Calculated properties

Compound & Symmetry & System & Theory & Remark & Result & lab value \\
\hline
tetragonal HgS & P42/mnm & - & DFT-HSE06 & doubtful: it includes the strain energy of another functional's geometry & enthalpy of formation -0.19 eV/atom & HgS (α (cinnabar), P3121): formation enthalpy = -58.2 kJ/mol (298 K) \\
tetragonal Al2InN3 & I-4m2 & at 20 GPa & DFT-PBEsol & - & lowest Γ-point phonon frequency excluding acoustic modes (imaginary reported as negative) 147.8 cm-1; mean phonon thermal conductivity κph at a temperature of 300 K 104.6 W m⁻¹ K⁻¹; κ_lat ⊥ c at 300 K 133.7 W m⁻¹ K⁻¹; average κL at 300 K (isotopically pure) 105.4 W m⁻¹ K⁻¹ & - \\
trigonal Bi2SrO6 & P-31m & at 9 GPa & MACE-MPA-0 (machine-learned potential) & - & atomic volume 15.0 Å³/atom & Bi2SrO6 (P-31m) at ambient pressure: volume = 15.77 Å³/atom (diffraction) \\
monoclinic LiC2O2 & C2/m & +1% (010) biaxial strain & DFT-HSE06 & - & theoretical minimum direct band gap 4.118 eV; E_strain 0.686 meV per atom; avg. in-plane stress (+ = tension) 0.957 GPa & - \\
chalcopyrite CdGeP2 & I-42d & - & DFT-r2SCAN & - & incompressibility 74 GPa & - \\
monoclinic Zr6C5 & C2/m & with the lattice vectors of Ti6C5 & HSEsol & - & theoretical band gap 0.00 eV & - \\
Ba2LaRuO6 & P-1 & +1% biaxial strain in the (100) plane & r2SCAN+rVV10 & not the ground state & atomic volume 15.7 Å³/atom & unstrained Ba2LaRuO6 (P-1): volume = 15.59 Å³/atom (diffraction) \\
2H-WS2 & - & +0.75% uniaxial deformation along [11-20] & DFT (LDA) & - & E_strain 0.674 meV per atom; uniaxial normal stress (compression negative) 1.822 GPa & - \\
orthorhombic AlGaInAs3 & Imm2 & - & DFT-PBEsol & - & harmonic average of the effective mass of holes over crystal directions 0.092 m_e; GH 35.14 GPa; E_VRH 89.36 GPa; VRH Poisson's ratio 0.272; empirical-model Hv 5.306 GPa & - \\
cubic TaAlBa2O6 & Fm-3m & - & SevenNet-0+D3(BJ) (machine-learned potential) & - & enthalpy of formation -3.13 eV/atom & - \\
orthorhombic Mo3W2Nb & Amm2 & - & HISS & - & theoretical band gap 0.00 eV & - \\
monoclinic ZrCu2S3 & C2/m & - & DFT-HSE06 & - & theoretical minimum direct band gap 1.605 eV & - \\
cubic MgCaGe & F-43m & with the lattice vectors of CaMgSi & DFT-r2SCAN & - & average distance from each atom to its closest neighbor 2.917 Å; avg. NN distance at the Ge site (8 neighbors) 2.917 Å & - \\
cubic PbFeCo2 & Fm-3m & - & DFT-r2SCAN & - & atomic volume 14.0 Å³/atom & - \\
VW & Fd-3m & - & DFT-PBEsol & - & density of states within about 0.2 eV of the Fermi energy 0.876 states/eV per atom; avg. Fermi velocity vF 5.273 10⁵ m/s; unscreened plasma energy averaged over polarisation directions 7.394 eV; bulk resistivity × MFP, directional mean 5.830 10⁻¹⁶ Ω m²; energy relative to the Cmmm phase -13.13 meV per atom & - \\
trigonal Mg6CaSr2Sb6 & P-31m & - & DFT-r2SCAN & - & atomic volume 29.8 Å³/atom & - \\